Computed values

| formula | space group | system | method | remark | result | experimental value |
|---|---|---|---|---|---|---|
| tetragonal Sn₂ZnK₂Se₆ | P4/ncc, #130 | - | rVV10 | - | calculated smallest direct band-gap energy E<sub>g</sub>,dir 1.29 eV | - |
| orthorhombic ZnSb | Pbca | - | HSEsol | - | Debye temperature θ<sub>D</sub> 272 K | Debye temperature 225 K (orthorhombic, 80 K) |
| Nd<sub>10</sub>OSe<sub>14</sub> | I4<sub>1</sub>/acd | - | revPBE+D3 | 4f levels left out | calculated smallest direct band-gap energy E<sub>g</sub>,dir 1.42 eV | - |
| trigonal Zn₂EuP₂ | P3̄m1, #164 | - | r2SCAN0 | - | E<sub>form</sub> -0.9 eV/atom | - |
| otavite (cadmium(II) carbonate) | - | - | revPBE, Reuss's bound, as under hydrostatic pressure | - | bulk modulus 75 GPa | bulk modulus 97 GPa |
| W<sub>5</sub>B<sub>21</sub> | P6<sub>3</sub>/m | - | LDA | - | E<sub>form</sub> -0.3 eV/atom | - |
| GdRh | Pm-3m | - | rev-vdW-DF2 | - | magnetic moment per atom 3.5 μ_B/atom | GdRh (phase not stated): saturation moment per atom 3.3 μB (4.2 K) |
| lead(II) metasilicate | P2/c | - | r2SCAN | - | lattice parameter a 11.235 Å; unit cell dimension b 7.052 Å; unit cell dimension c 13.020 Å; lattice angle β 119.77 ° | a = 11.195, b = 7.037 Å (single crystal, single-crystal X-ray diffraction, on the paper's own axes) |
| K2Mn(SO4)2·2H2O | P-1 | - | r2SCANh | - | lattice parameter a 6.532 Å; unit cell dimension b 7.307 Å; unit cell dimension c 10.666 Å; angle between the b and c axes 72.78 °; lattice angle β 74.04 °; unit cell angle ∠(a, b) 69.78 ° | - |
| rhombohedral Sb2Te3 | R-3m | - | r2SCANh | - | lattice parameter a 4.284 Å; unit cell dimension c 32.202 Å | a = 4.25, c = 30.4 Å (tellurantimony, tellurobismuthite type) |
| Cr<sub>23</sub>C<sub>6</sub> | Fm-3m | - | optB88-vdW | - | calculated band gap 0.0 eV | band gap 0 eV (metallic, no gap) |
| natrotantite (Ta<sub>4</sub>Na<sub>2</sub>O<sub>11</sub>) | - | - | vdW-DF-cx | - | E<sub>form</sub> -2.8 eV/atom | - |
| SmK<sub>3</sub>As<sub>2</sub>S<sub>8</sub> | C2/c | - | HSEsol | 4f levels left out | calculated band gap 2.8 eV | band gap 2.2 eV (UV/vis/NIR spectroscopy) |
| K2AgIn3Se6 | C2/c | - | HSEsol | - | calculated band gap 2.0 eV | - |
| BaNaP<sub>3</sub>O<sub>9</sub> | P2<sub>1</sub>2<sub>1</sub>2<sub>1</sub> | at the r2SCAN geometry | B3LYP | - | calculated band gap 7.7 eV | - |
| huntite-type gadolinium ferroborate | - | - | revPBE+D3 | D3 may have made this false; in its own antiferromagnetic order | magnetic moment per atom 0.0 μ_B/atom | - |